Simulation summary

formula & symmetry & system & experiment & functional & remark & result \\
\hline
H$_2$Ba$_2$SOI$_2$ & Cm & - & - & HSE & - & computed band gap E$_g$ 4.33 eV \\
intermetallic Mg$_2$TiRh$_4$In & P4/mmm & - & - & SCAN+rVV10 & - & computed band gap E$_g$ 0.00 eV \\
intermetallic Sc$_4$Au$_3$In & R-3m & -1% biaxial strain in the (10-10) plane & - & PET-OMat-S (machine-learned potential) & - & lowest optical phonon frequency at Γ (imaginary shown as negative) 11.84 cm⁻¹ \\
NiPtH6 & R-3 & - & - & GGA-PBEsol & without LO-TO splitting & ω$_{max}$(Γ) 1996 cm⁻¹ \\
Ca$_3$Al$_3$Si$_2$TaO$_{14}$ & P321 & - & - & SevenNet-0 (machine-learned potential) & - & formation energy -3.08 eV atom⁻¹ \\
CaMgS2 & P4/mmm & - & - & r2SCAN+D4 & - & average electron effective mass 0.35 m₀ \\
NaHBrI & Pm & - & - & GGA-PBEsol & - & atomic volume 30.3 A^3/atom \\
lanthanum palladium tin arsenide La$_2$Pd$_2$SnAs & P-6m2 & - & - & vdW-DF-cx & - & average DOS within approximately ±0.2 eV of the Fermi level 0.495 states/eV per atom \\
intermetallic ScTa$_3$Ag$_4$ & I4mm & - & - & GGA-PBEsol & - & B$_0$ 152 GPa \\
Ti2CoAl3 & R-3m & - & - & PBEsol+SOC & - & average DOS within approximately ±0.2 eV of the Fermi level 1.061 states/eV per atom \\
Al$_3$GaP$_3$Sb & Pmm2 & - & - & optB88-vdW & - & atomic volume 23.0 A^3/atom \\
CuInGe & F-43m & - & - & LDA & - & atomic volume 18.8 A^3/atom \\
magnesium silver aluminum selenide Mg$_2$AgAlSe$_4$ & I-42m & - & - & BEEF-vdW & - & formation energy -0.96 eV atom⁻¹ \\
Cd$_3$SbBr$_2$Cl & Pm & - & - & r²SCAN & - & computed band gap E$_g$ 1.01 eV \\
AgCd2GaS4 & I-42m & - & AgCd2GaS4 (orthorhombic, Pmn21): optical gap 2.15 eV (300 K) & LDA & - & computed band gap E$_g$ 0.74 eV \\
rock salt CaO & Fm-3m & -1.6% uniaxial strain along [110] & unstrained CaO (Fm-3m): electronic permittivity 3.28 (square of refractive index); unstrained CaO (NaCl type, Fm-3m): refractive index 1.84 (average over various wavelengths) & r²SCAN & - & lowest optical phonon frequency at Γ (imaginary shown as negative) 274.1 cm⁻¹; one-third of the trace of the high-frequency dielectric tensor 3.528; directionally averaged long-wavelength refractive index 1.878 \\
Cu$_2$MgSiS$_2$Se$_2$ & Fmm2 & - & - & LDA & - & direction-averaged hole mass m$_h$ (harmonic mean) 0.443 m₀ \\
zinc molybdenum nitride Zn$_3$MoN$_4$ & Pmn2$_1$ & - & - & HISS & - & computed band gap E$_g$ 4.00 eV \\
intermetallic Au$_5$Sn & C2/m & - & Au5Sn (R32): volume 17.88 Å³/atom (diffraction) & r²SCAN & - & atomic volume 18.4 A^3/atom \\
In2Al2As3N & Amm2 & - & - & mBEEF & doubtful: it includes the strain energy of another functional's geometry & formation energy -0.36 eV atom⁻¹ \\
Hf$_2$HgZnLa$_2$As$_6$ & Pm & - & - & HSE & - & computed band gap E$_g$ 0.00 eV \\
Na$_4$Br$_2$IClF$_4$ & Amm2 & - & - & LDA & - & atomic volume 18.7 A^3/atom \\
gallium niobium oxide GaNbO$_4$ & P2$_1$2$_1$2 & - & - & r²SCAN & - & calculated density 5.843 g/cc; average nearest-neighbor distance 1.940 angstrom; unit-cell edge length a 4.619 angstrom; b-axis length 4.960 angstrom; unit-cell parameter c 5.623 angstrom; mean bond length between the Ga site and its 6 nearest neighbours 2.019 angstrom \\
InAlSi$_2$S$_6$ & Cm & +2.4% uniaxial strain along [100], other dimensions held & - & HISS & - & computed minimum direct band gap 2.888 eV \\